First-principles data

Crystal; Space group; System; measured; Functional; Remark; Result
Cd5HgS6; Cm; +0.5% biaxial strain in the (001) plane; -; PET-OMat-S+D3(BJ) (machine-learned potential); -; "energy relative to the unstrained cell 0.366 meV/atom; mean in-plane stress, positive in tension 0.464 GPa"
GeSb2Se4; -; sheet, +1.6% biaxial strain in its plane; -; vdW-DF-cx; doubtful; work function 4.98 eV
MgTe3; P-42_1m, No. 113; -; -; DFT-r2SCAN; -; volume 36.1 Å³/atom
gallium arsenide; -; +1.5% biaxial strain in the (110) plane; -; MACE-MPA-0 (machine-learned potential); -; lowest optical phonon at the zone centre (negative if imaginary) 237.9 cm⁻¹
NiIrTi2Si2; P2_1/m, No. 11; +1.5% uniaxial strain along [001]; -; DFT-PBE; -; "longest distance from Si to its first shell of neighbours 2.700 Å; mean transverse strain -0.485 %"
gray selenium (Se); -; +1.6% biaxial strain in the (0001) plane, other dimensions held; -; PET-MAD-S 1.6+D3(BJ) (machine-learned potential); doubtful: it relaxed to a cell whose proportions differ from the given one's by over 8%; lowest optical phonon at the zone centre (negative if imaginary) 88.24 cm⁻¹
CdZnSeTe; P3m1; +3% biaxial strain in the (10-10) plane, other dimensions held; -; PBEsol+D3(BJ); -; computed band gap 0.28 eV
ordered Ge0.25Si0.75O2; P321, No. 150; P321 order with 12% unlike pairs; -; SevenNet-0+D3(BJ) (machine-learned potential); -; energy relative to the P3 order -3.916 meV/atom
W3MoGe3Si5; Cm; -0.8% uniaxial strain along [001]; -; DFT-PBE; -; "lattice constant a 8.033 Å; lattice constant b 4.630 Å; lattice constant c 9.189 Å; density 9.774 g/cm³; mean distance to the nearest neighbour 2.616 Å; shortest distance from W to its first shell of neighbours 2.593 Å"
MnCd2MgS4; Pm, No. 6; -; -; DFT-PBEsol; -; electron effective mass 0.15 m_e
Ni6FeOs; C2/m, No. 12; -; -; DFT-PBE; -; "shortest distance from Os to its first shell of neighbours 2.515 Å; longest distance from Os to its first shell of neighbours 2.540 Å"
Ga2AlN3; P3m1, No. 156; -; -; PET-OMat-S (machine-learned potential); -; volume 11.4 Å³/atom
NbV3O8; Cm; spins ferromagnetic; -; DFT-PBE; doubtful: it includes the strain energy of another functional's geometry; formation energy -2.42 eV/atom
ordered Mg0.25Cd0.25Zn0.5O; Cm, No. 8; -; -; DFT-PBE; -; electron effective mass 0.17 m_e
FeMn2ReO6; P21/c; -; saturation moment per atom 0.5 μB (magnetisation); DFT-r2SCAN; -; magnetic moment 0.00 μB/atom
Ag2Mo5; Fmmm, No. 69; -2.25% biaxial strain in the (001) plane, other dimensions held; -; DFT-r2SCAN; -; "mean distance to the nearest neighbour 2.626 Å; shortest distance from Ag to its first shell of neighbours 2.626 Å; longest distance from Ag to its first shell of neighbours 3.199 Å"
HfWSSe3; P3m1, No. 156; on the lattice of WMoSSe3; -; r2SCAN+D3(BJ); -; "mean distance to the nearest neighbour 2.517 Å; mean distance from the Hf site to its 6 nearest neighbours 2.534 Å"
WAsBr; P-6m2, No. 187; at 4 GPa; -; DFT (LDA); -; density of states within about 0.2 eV of the Fermi level 0.736 states/eV per atom
ordered Hg0.25Zn0.75S; P3m1, No. 156; +0.75% biaxial strain in the (0001) plane; -; DFT-r2SCAN; -; computed smallest direct gap 1.117 eV
Tl2Ba; P6_3/mmc, No. 194; +1.5% biaxial strain in the (0001) plane, other dimensions held; -; DFT (LDA); -; "energy relative to the unstrained cell 4.770 meV/atom; mean in-plane stress, positive in tension 1.471 GPa"
ordered NaCl0.5Br0.5; R-3m, No. 166; -; -; HSE06@PBE; -; computed band gap 5.69 eV
TaLaCd2N4; I-4m2, No. 119; -; -; DFT (LDA); -; density of states within about 0.2 eV of the Fermi level 0.074 states/eV per atom
magnesium germanium nitride; R3m, No. 160; -; -; DFT (LDA); -; formation energy -0.63 eV/atom
InYN2; R-3m, No. 166; -; -; DFT (LDA); without LO-TO splitting; highest zone-center phonon 558 cm-1